formula & symmetry & case & method & remark & result & experiment \\
\hline
Li3N & Pm-3m & +3% uniaxial strain along [001] & DFT (PBEsol) & - & energy relative to the unstrained structure 3.710 meV per atom; longitudinal stress in uniaxial tension (+) or compression (−) 3.014 GPa & - \\
ZnAsP & No. 24 & - & r²SCAN+SOC & - & volume 20.0 A^3/atom & - \\
cobalt platinum palladium silicide Co₂PtPdSi₂ & No. 99 & ε_[110] = +1.5%, uniaxial & vdW-DF-cx & - & density of states within about 0.2 eV of the Fermi energy 0.783 states/eV per atom; energy relative to the unstrained structure 2.029 meV per atom; longitudinal stress in uniaxial tension (+) or compression (−) 3.380 GPa & - \\
BeCN₂ & No. 119 & - & PET-OMat-S (machine-learned potential) & without LO-TO splitting & maximum zone-center phonon frequency (no LO-TO splitting) 2134 1/cm & - \\
HfZr2CN2 & Immm & - & r²SCAN+SOC & - & E_f -1.71 eV per atom & - \\
Al₂GaP₂As & No. 156 & (0001) biaxial strain, ε = +2.25% & GLLB-SC & - & calculated band-gap energy 2.14 eV & - \\
potassium copper chloride KCuCl₂ & No. 122 & - & HSE06 hybrid DFT & - & calculated band-gap energy 3.05 eV & - \\
NiCu2Al & P4/mmm & on the lattice of TiCu2Al & DFT (PBEsol) & - & magnetic moment 0.00 μB/atom & - \\
magnesium tin selenide MgSn₄Se₅ & No. 12 & - & DFT (PBEsol) & - & E_f -0.58 eV per atom & - \\
ZrWS₂Se₂ & No. 156 & (0001) biaxial strain, ε = +1.6% & GFN1-xTB (tight binding) & doubtful: it relaxed to a cell whose proportions differ from the given one's by over 8% & volume 20.5 A^3/atom & - \\
BaSiF₆ & No. 225 & - & N12 & - & calculated band-gap energy 7.76 eV & - \\
potassium silver fluoride KAgF₂ & No. 166 & - & DFT (PBEsol) & - & calculated min. direct gap 3.449 eV & - \\
mercury molybdenum oxide HgMoO₄ & No. 15 & - & DFT (PBEsol) & - & volume 13.6 A^3/atom & volume 13.58 Å³/atom (diffraction) \\
Ta5W & C2/m & - & r2SCAN meta-GGA & - & length of lattice vector a 10.39 angstrom; cell length b 3.262 angstrom; c-axis length 6.584 angstrom; calculated density 17.07 g/cc; ⟨dNN⟩ 2.800 angstrom; angle between the a and c axes of the conventional cell 108.4 deg & - \\
intermetallic Nb₄Pt & No. 87 & - & r2SCAN meta-GGA & - & E_f -0.30 eV per atom & - \\
A15 SnNb₃ & No. 223 & ε_[111] = +2%, uniaxial & HSE06 hybrid DFT & - & density of states within about 0.2 eV of the Fermi energy 1.057 states/eV per atom; energy relative to the unstrained structure -3.326 meV per atom; longitudinal stress in uniaxial tension (+) or compression (−) 0.587 GPa & - \\
barium scandium selenide BaScSe₂ & No. 166 & - & DFT-LDA & - & volume 25.0 A^3/atom & - \\
ZnCu₂SiS₄ & No. 31 & - & r2SCAN meta-GGA & - & length of lattice vector a 7.312 angstrom; cell length b 6.410 angstrom; c-axis length 6.115 angstrom; calculated density 4.042 g/cc; ⟨dNN⟩ 2.199 angstrom & a = 7.437, b = 6.4, c = 6.139 Å (296 K, diffraction, on the paper's own axes), density 3.964 g/cm³ (orthorhombic, calculated from X-ray cell) \\
hafnium zirconium oxide Hf₃ZrO₈ & No. 115 & -2.25% biaxial (100) strain at constant perpendicular cell length & r2SCAN meta-GGA & - & calculated band-gap energy 4.90 eV & - \\
Al₂GaN₂Sb & No. 119 & - & r2SCAN meta-GGA & - & calculated density 4.754 g/cc; ⟨dNN⟩ 2.095 angstrom; length of lattice vector a 3.162 angstrom; c-axis length 19.10 angstrom; average of the 4 shortest interatomic distances from the Sb site 3.023 angstrom & - \\
intermetallic Zr₃CuAl₃Sn₂ & No. 189 & - & DFT-LDA & - & calculated band-gap energy 0.00 eV & - \\
intermetallic Mg₂WRh₃ & No. 123 & - & r2SCAN meta-GGA & - & E_f -0.36 eV per atom & - \\
intermetallic W₃Pt₆CoCu₂ & No. 65 & - & SevenNet-l3i5 (machine-learned potential) & - & E_f -0.25 eV per atom & - \\
Sc₂NS & No. 194 & - & PET-OMat-S (machine-learned potential) & - & E_f -1.92 eV per atom & - \\